Computed values

When AlGe2TaO6 (space group Fm-3m) is calculated with MACE-MPA-0 (machine-learned potential), the atomic volume is 12 Å³ per atom.
When Hf₃ZrO₈ (space group P1) is calculated with PET-MAD-S 1.6 (machine-learned potential), the atomic volume is 12 Å³ per atom.
When titanium orthosilicate (space group R3̄m) (at a pressure of 2 GPa) is calculated with DFT (PBE), the atomic volume is 20 Å³ per atom.
We ran optB88-vdW on Co₄NiSi₁₀ (space group C2/m) (uniaxially strained by -3.6% along [010]) and found that its atomic volume is 13 Å³ per atom.
When wurtzite SiGe (space group P6₃mc) (uniaxially strained by -1.2% along [112̄0]) is calculated with DFT (PBEsol), the atomic volume is 21 Å³ per atom.
When barium divanadate (space group Cmcm) is calculated with PBE+U, the atomic volume is 14 Å³ per atom.
When La₂YSc₃O₉ (space group P4/mmm) is calculated with DFT (PBE), the atomic volume is 13 Å³ per atom.
When AlSi₂NbO₈ (space group I4̄m2) is calculated with DFT (PBE), the atomic volume is 10 Å³ per atom.
When Ta2TiIrO8 (space group Imm2) is calculated with PET-OMat-S (machine-learned potential), the atomic volume is 12 Å³ per atom.
Experiment gives AgAlO2 (P63/mmc) a volume of 11.09 Å³/atom (diffraction). We ran SevenNet-l3i5 (machine-learned potential) on AgAlO2 (space group R-3m) and found that its atomic volume is 11 Å³ per atom.
When SrCaHfTaO6 (space group I-4) is calculated with MACE-MPA-0 (machine-learned potential), the atomic volume is 13 Å³ per atom.
When TlAsGe₂N₄ (space group I4̄) (at a pressure of 2 GPa) is calculated with DFT (PBEsol), the atomic volume is 14 Å³ per atom.
When hexagonal Ge2Bi2Te5 (space group P-3m1) is calculated with DFT-LDA, the atomic volume is 29 Å³ per atom.
Experiment gives unstrained BN (P63/mmc) a volume of 9.04 Å³/atom (diffraction). We ran rev-vdW-DF2 on h-BN (space group P63/mmc) (-1% uniaxial strain along [11-20]) and found that its atomic volume is 9 Å³ per atom.
When FeCoPtNi (space group Pmmm) is calculated with DFT (PBEsol), the atomic volume is 12 Å³ per atom.
When Pt₃Cd₃Pb₂ (space group Pmm2) is calculated with DFT (PBEsol), the atomic volume is 20 Å³ per atom.